DFT results

Rb₂Ag₂ZrSe₄ (C222, #21); r2SCAN+rVV10; volume per atom: 29 Å3/atom
Li₂Ca₂US₆ (C2/m, #12); r2SCAN; volume per atom: 23 Å3/atom
CsK(NO3)2 (C2/c); r2SCAN; volume per atom: 18 Å3/atom
CH3I (Pnma); r2SCAN+rVV10; volume per atom: 15 Å3/atom
Tl2(OH)Br (P21/m); r2SCAN+rVV10; volume per atom: 22 Å3/atom
La2Zn7In (P-4m2); r2SCAN; volume per atom: 20 Å3/atom
LiAsSe2 (P1); r2SCAN; volume per atom: 22 Å3/atom [experiment: LiAsSe2 (Cc): volume = 21.74 Å³/atom (100 K, diffraction)]
ZrAu₄ (I4/m, #87); r2SCAN; volume per atom: 18 Å3/atom